First-principles data

Crystal	Symmetry	Case	Functional	Result	experimental value
Sr₂IrAl	R3m	-	DFT-r2SCAN	energy of formation -0.5 eV/atom	-
ScVB4	Immm	-	DFT-r2SCAN	energy of formation -0.8 eV/atom	-
chalcopyrite CdSnP₂	-	-	r2SCAN+rVV10 with independent particles and r2SCAN+rVV10's gap	electronic permittivity by independent particles 10.98; spread of the onset of absorption between polarisations 0.10 eV	electronic permittivity = 10 (chalcopyrite)
Ta₅Ga₃	I4/mcm	-	DFT-r2SCAN	energy of formation -0.3 eV/atom	formation enthalpy = -226.4 kJ/mol (powder, direct synthesis calorimetry at 1373 K)
Rb₂Ge₂Si₂O₇	P3̄m1	-	the Bethe-Salpeter equation (on r2SCAN's bands)	binding energy of the lowest singlet exciton by the Bethe-Salpeter equation 0.941 eV; height of the first bright exciton above the lowest singlet 0.000 meV; separation of the lowest singlet from the first that isn't dark 0.000 meV; total oscillator strength of the first bright exciton 7.12 per nm³; best-polarised oscillator strength of the first bright exciton 10.7 per nm³; height of the lowest singlet exciton above the lowest triplet 882.4 meV	-
InAl₄Sb₅	Imm2	-	r2SCAN+rVV10	energy of formation -0.2 eV/atom	-
K2BiCuCl6	R3	-	r2SCAN+rVV10	largest coupling of a longitudinal thickness vibration 30.8 %; largest longitudinal piezoelectric stress coefficient 0.63 C/m²	-
ZrNbTlC	P6̄m2	-	DFT-r2SCAN	density 9.70 g/cm³; energy above competing phases 40 meV/atom; cohesive energy 6.01 eV/atom; states at Fermi level 0.33 per eV per atom	-
La₂MgHfO₆	P2₁/c	-	r2SCAN, of the electrons alone, at long wavelengths	refractive index 2.081; birefringence 0.042	-
Li₅Pt₃Sb₃	I4̄m2	-	DFT-r2SCAN	volume 17 Å³/atom	-
RbCd₂As₂H	I4mm	start: r²SCAN	derived from G₀W₀@r2SCAN	calculated mismatch between the G0W0 gap and 1.7 eV 0.49 eV	-
Ca₃YbS₄	Pm3̄m	-	DFT-r2SCAN	net moment 0.0 μB/atom	-